Task: estimate the hybrid DFT (HSE06) result for monoclinic RbKTl₂Br₄ (#10).
Answer: volumetric mass density 4.509 g cm⁻³, mean distance to the closest neighbouring atom 3.385 Å, a 8.327 Å, b 4.806 Å, lattice parameter c 8.326 Å and ∠(a, c) of the conventional cell 109.5 degrees

Task: estimate the DFT (r2SCAN) result for 4H-SiC (P63mc).
Answer: a 3.077 Å, lattice parameter c 10.07 Å, volumetric mass density 3.225 g cm⁻³, mean distance to the closest neighbouring atom 1.884 Å, d_min(C–first shell) 1.883 Å and longest C–X distance (X = first-shell neighbor) 1.894 Å
Experimentally, it has a = 3.1 Å (4H) and a density of 3.2 g/cm³ (4-layer polytype, ceramic, sintered, mixed 4H/6H, powder with 1.69 wt% O).

Task: estimate the HSE06+D3(BJ) result for Au2Bi2O2SSe (P4mm).
Answer: theoretical band gap 0.80 eV

Q: What does DFT (PBEsol) give for tetragonal hafnium germanate (HfGeO₄) (#141)?
A: The volume per atom is 11.6 Å³ per atom.
As measured, HfGeO4 (I41/a) has a volume of 10.34 Å³/atom (diffraction).

Task: estimate the HSE06+D3 result for hexagonal YHBrI (#186) (uniaxially strained by -2% along [0001]).
Answer: strain averaged over the two transverse directions 0.082 %

Q: What does B1WC give for rhombohedral Ba₂AgAs (#166) (fixed Ba₂AgP cell)?
A: The theoretical band gap is 1.21 eV.

Q: What does DFT (PBEsol) give for rhombohedral RbBa₂O₆At (#148)?
A: The hole effective mass (harmonic mean over directions) is 1.888 m₀, the shear modulus (VRH average) is 14.52 GPa, the Young's modulus E in the Hill approximation is 39.73 GPa, the C11 is 93.38 GPa and the C12 is 42.86 GPa.

Q: What does BEEF-vdW give for tetragonal K₂AlInTe₄ (#121)?
A: The bulk elastic modulus is 18 GPa.

Task: estimate the hybrid DFT (HSE06) result for hexagonal Ba₂SrZr₃O₉ (#194).
Answer: E_form -3.33 eV per atom

Task: estimate the PET-MAD-S 1.6+D3(BJ) (machine-learned potential) result for Ca3W2O9 (R-3m).
Answer: C44 32.94 GPa and Poisson's ratio (Hill) 0.315

Q: What does HSE06+D3(BJ) give for trigonal Tl₂Ga₂S₃Te (#156) (at 0.5 GPa)?
A: The theoretical smallest direct gap is 0.707 eV.

Task: estimate the hybrid DFT (HSE06) result for orthorhombic Co₄CuAgAl₂ (#65) ((001) in-plane biaxial strain of +4.5%) (remark: doubtful: the run may have ended in a false, metastable or unconverged electronic or spin state).
Answer: total magnetic moment per atom 0.99 μB per atom

Task: estimate the DFT (PBEsol) result for tetragonal Sn₂CuIn (#123).
Answer: DOS near E_F (about ±0.2 eV) 0.446 states/eV per atom, shear modulus (VRH average) 6.68 GPa, Young's modulus E in the Hill approximation 19.35 GPa, C11 68.00 GPa, C12 63.85 GPa and C13 58.84 GPa

Q: What does Stillinger-Weber (force field) give for orthorhombic Hg₃Zn₂Se₅ (#44)?
A: The volume per atom is 25.9 Å³ per atom.

Task: estimate the DFT (r2SCAN) result for tetragonal BaLa₂ZnSe₅ (#140).
Answer: static dielectric constant 22.4

Q: What does hybrid DFT (HSE06) give for rhombohedral GeSc₂Te₄ (#166)?
A: The theoretical smallest direct gap is 1.548 eV.

Q: What does PET-MAD-S 1.6 (machine-learned potential) give for trigonal W₃RuN₄ (#164) (remark: without LO-TO splitting)?
A: The top zone-centre optical mode is 559 1/cm.

Q: What does DFT (r2SCAN) give for CsCl-type cesium auride (#221)?
A: The volume per atom is 39.2 Å³ per atom.
When CsAu (Pm-3m) is measured, the volume is 38.71 Å³/atom (diffraction).

Task: estimate the PET-OMat-S (machine-learned potential) result for orthorhombic YGaAl₂N₄ (#25).
Answer: lowest ω_opt(Γ) (< 0 if imaginary) 138.0 1/cm

Q: What does hybrid DFT (HSE06) give for ReFeB2 (Amm2)?
A: The theoretical band gap is 0.00 eV.

Task: estimate the DFT (PBEsol) result for Cu4S3O (I-42m).
Answer: DOS near E_F (about ±0.2 eV) 0.412 states/eV per atom

Task: estimate the PBEsol+SOC result for ilmenite-type manganese metastannate (remark: not the ground state).
Answer: total magnetic moment per atom 1.00 μB per atom

Task: estimate the hybrid DFT (HSE06) result for vacancy-ordered double perovskite Cs2PbCl6 (Fm-3m).
Answer: volumetric mass density 3.691 g cm⁻³, mean distance to the closest neighbouring atom 2.811 Å, a 10.73 Å and mean Pb-site bond distance (CN = 6) 2.530 Å
As measured, it has a = 10.415 Å (experimental value quoted from earlier work).

Task: estimate the PBEsol+D3(BJ) result for trigonal MgCd₃SeTe₃ (#156).
Answer: lowest ω_opt(Γ) (< 0 if imaginary) 21.79 1/cm

Task: estimate the PBEsol+U result for CrAlF6 (R-3).
Answer: total magnetic moment per atom 0.38 μB per atom

Q: What does DFT (PBEsol) give for Pt3Cd (P-6m2)?
A: The theoretical band gap is 0.00 eV.

Q: What does BEEF-vdW give for orthorhombic HRhS₂ (#31) ((010) in-plane biaxial strain of -2%)?
A: The volume per atom is 17.1 Å³ per atom.

Q: What does DFT (LDA) give for rhombohedral Ta₂FeZn₃ (#166) (remark: not the ground state)?
A: The total magnetic moment per atom is 0.00 μB per atom.

Q: What does SevenNet-l3i5 (machine-learned potential) give for trigonal Rb₂AlF₆ (#164) (remark: without LO-TO splitting)?
A: The top zone-centre optical mode is 488 1/cm.

Q: What does PET-OMAD-S (machine-learned potential) give for tetragonal SrMgRh₂N₂ (#123)?
A: The C44 is 25.64 GPa, the Poisson's ratio (Hill) is 0.315, the aggregate compressional wave velocity V_P is 5.332 km s⁻¹, the S-wave velocity of the polycrystalline material is 2.771 km s⁻¹ and the θ_D from the mean sound velocity is 369.6 K.

Q: What does DFT (LDA) give for monoclinic CoFBr (#11)?
A: The total magnetic moment per atom is 1.00 μB per atom.

Task: estimate the r2SCAN-L result for BaAg2HfSe4 (I222).
Answer: E_form -1.14 eV per atom